SnHgCa₂ in Fm3̄m; r2SCAN+SOC; volume 28 Å³ per atom
AlGa₂Ni₄Y in R3̄m; SevenNet-l3i5 (machine-learned potential); volume 14 Å³ per atom
Pb₅SnS₃TeSe₂ in Cm; PET-OMat-S (machine-learned potential); volume 29 Å³ per atom
FePt5 in P4/mmm; GGA-PBEsol; volume 14 Å³ per atom
Au₆CeSr₂Ge₆ in Fmmm; SevenNet-l3i5 (machine-learned potential); volume 22 Å³ per atom
MnMgTe₂ in P4̄m2; PET-OMat-S+D3(BJ) (machine-learned potential) (remark: not the ground state); volume 32 Å³ per atom
ZnMgCu₇Ca₃ in R3m; N12; volume 17 Å³ per atom
BiSr₄Cs₂SbO₁₀ in C2/m; GGA-PBEsol; volume 17 Å³ per atom
Mo₇TaNb in Fmm2; BEEF-vdW; volume 16 Å³ per atom
CsCl-type ZnY; DFT-LDA; volume 21 Å³ per atom; vs experiment: volume = 22.90 Å³/atom (diffraction)
TiIrCoGe in I-4m2; r2SCAN+rVV10; volume 13 Å³ per atom
Mo₃GeSi₅ in Imm2; r²SCAN; volume 14 Å³ per atom
AlRu₂W in P4/mmm; GGA-PBEsol; volume 14 Å³ per atom
CaScTiPt2 in I-4m2; SevenNet-0 (machine-learned potential); volume 22 Å³ per atom
ordered Sn₀.₅Ge₀.₅SSe₀.₅Te₀.₅ in P1; r2SCAN+D3(BJ); volume 25 Å³ per atom
Al₃BNP₃ in P1; PET-OMat-S (machine-learned potential); volume 16 Å³ per atom